Cs$_{2}$PoBr$_{6}$ (space group P$\bar{3}$m1) was studied in DFT (r2SCAN), where its r2SCAN electronic dielectric constant equals 3.82. ZnBeP$_{2}$Se$_{6}$ (space group R3) was studied in r²SCAN+rVV10, where its atomic volume equals 21.8 Å³ per atom. Within DFT (r2SCAN), Sr$_{2}$PbSe$_{3}$ (space group I4/mmm) is found to have a r2SCAN electronic dielectric constant of 7.65. Within r²SCAN+rVV10, from the optical spectrum, AgHg2SbF6 (space group P-31m) is found to have a free-carrier plasma frequency ω$_{p}$ of 4.38 eV. Li$_{2}$MgGe$_{3}$ (space group I4$_{1}$/amd) was studied in r²SCAN, from the optical spectrum, where its free-carrier plasma frequency ω$_{p}$ equals 5.56 eV. Within DFT (r2SCAN), Li$_{2}$SrAg$_{2}$ (space group I4/mmm) is found to have a net magnetization of 0.00 μB/atom. Li8TeO6 (space group R-3) was studied in DFT (r2SCAN), where its electron density-of-states effective mass equals 2.38 m_0, its electron effective mass in the lightest direction equals 0.93 m_0, its effective electron mass m$_{n}$* in the direction of largest mass equals 1.12 m_0, its vertical energy gap from the conduction band edge to the next band up equals 0.69 eV, its hole density-of-states effective mass equals 19.09 m_0 and its smallest principal effective mass of holes equals 7.29 m_0. Within DFT-PBE, BaCd$_{3}$In$_{2}$ (space group P6/mmm) is found to have a formation energy of -0.23 eV per atom. LiGaCl4 (space group I-4) was studied in r²SCAN+rVV10, for one domain at 0 K, where its absolute c-axis piezoelectric strain coefficient d$_{33}$ equals 0.0 pC/N. Hg$_{2}$Mo$_{2}$O$_{7}$ (space group P$\bar{1}$) was studied in r²SCAN with independent particles and HSE06's gap, where absorption reaches 1 per μm (remark: by direct transitions alone, 0.31 eV above the indirect gap), where its photon energy at which the absorption coefficient reaches 1 μm⁻¹ equals 3.53 eV. Measurements on SrGa2As2 (monoclinic, P2/m) find a density of 5.175 g/cm³ (200 K, X-ray density). Within r²SCAN+rVV10, SrGa$_{2}$As$_{2}$ (space group R$\bar{3}$m) is found to have a D$_{calc}$ of 5.19 g/cm³, an energy relative to competing phases of 12 meV/atom and a cohesive energy (E$_{coh}$) of 3.60 eV per atom. BaMg3Al2 (space group P6/mmm) was studied in DFT-PBEsol, where its atomic volume equals 25.6 Å³ per atom. ZnSO$_{4}$ (space group I$\bar{4}$) was studied in r²SCAN, for one domain at 0 K, where its absolute c-axis piezoelectric strain coefficient d$_{33}$ equals 0.0 pC/N. ThReB$_{4}$ (space group Cmmm) was studied in phonons alone in r²SCAN, at 300 K, where its electron MFP at 300 K from r²SCAN equals 13.5 nm. TlSr$_{2}$BiS$_{4}$ (space group Cmmm) was studied in r²SCAN+rVV10, where its atomic volume equals 26.9 Å³ per atom. K$_{2}$Li$_{2}$HfTe$_{4}$ (space group C2/m) was studied in hybrid DFT (HSE06), where its computed band gap equals 1.07 eV. Na$_{3}$LiWO$_{5}$ (space group P$\bar{1}$) was studied in DFT (r2SCAN), where its ion-clamped dielectric constant equals 3.21, its lowest Γ-point optical vibrational wavenumber equals 76 1/cm, its wavenumber of the highest vibrational mode at the Brillouin zone center with TO–LO splitting equals 839 1/cm and its mean polar phonon frequency equals 241 1/cm. MgSi$_{2}$O$_{5}$ (space group P2/c) was studied in DFT (r2SCAN), where its formation energy equals -3.00 eV per atom. CsAgZrS$_{3}$ (space group Cmcm) was studied in hybrid DFT (HSE06), where its computed band gap equals 1.64 eV. Within r²SCAN+rVV10, RhSeCl (space group P63mc) is found to have a formation energy of -0.76 eV per atom. Within r²SCAN+rVV10, In$_{9}$Ta$_{4}$F$_{24}$ (space group P$\bar{1}$) (wavelength: 633, thickness: 10) is found to have a minimum plasma energy over polarizations of 0.00 eV, a ratio of the two largest principal plasma energies (smaller/larger) of 0.59, a transparency bandwidth above the lowest plasmon energy of 0.17 eV, a spectral reflectance at 633 nm of 38 %, a negative of the ratio of the real to the imaginary part of the permittivity at 633 nm of 0.00 and a L* value of 69. Within hybrid DFT (HSE06), ZnW$_{2}$O$_{5}$Cl$_{4}$ (space group I$\bar{4}$m2) is found to have a computed minimum direct band gap of 1.45 eV. Within HSE06 with spin-orbit coupling, HgMo$_{3}$Te$_{2}$Se$_{4}$ (space group P$\bar{6}$m2) is found to have a computed band gap of 1.02 eV. TiSnO$_{4}$ (space group P2/c) was studied in DFT-PBEsol, where its net magnetization equals 0.00 μB/atom. Measurements on Bi2Te2S (R-3m) find a volume of 32.29 Å³/atom (diffraction). Within r²SCAN+rVV10, Bi2Te2S (space group R3m) is found to have an atomic volume of 31.7 Å³ per atom. Pb2CdF6 (space group Immm) was studied in hybrid DFT (HSE06), where its computed band gap equals 5.19 eV. Measurements on PdH (Fm-3m) find a volume of 8.52 Å³/atom (diffraction). Within DFT (r2SCAN), PdH (space group P3m1) is found to have an atomic volume of 9.1 Å³ per atom. Within DFT (r2SCAN), ordered Mg$_{2.5}$Hg$_{0.5}$In$_{1.5}$Al$_{0.5}$ (space group P4mm) is found to have a negative of the ratio of the real to the imaginary part of the permittivity at 800 nm of 1.17, a spectral reflectance at 800 nm of 77 % and a luminous transmittance in daylight (10 nm film) of 14 %. Experiment gives SiO2 (P42/mnm) an optical gap of 8.75 eV (single crystal, 290 K, optical absorption threshold). coesite (SiO$_{2}$) (space group C2/c) was studied in hybrid DFT (HSE06), where its computed minimum direct band gap equals 7.90 eV. Within r²SCAN+rVV10, Tl4SrV2O8 (space group P21) is found to have an atomic volume of 18.5 Å³ per atom. Within r²SCAN, from the optical spectrum, CaMgHg$_{2}$ (space group Fm$\bar{3}$m) is found to have a free-carrier plasma frequency ω$_{p}$ of 7.18 eV. Within r²SCAN with independent particles and HSE06's gap, where absorption reaches 1 per μm, K$_{2}$Mg$_{2}$TeO$_{6}$ (space group C2/m) (remark: by direct transitions alone, 0.58 eV above the indirect gap) is found to have a photon energy at which the absorption coefficient reaches 1 μm⁻¹ of 5.55 eV.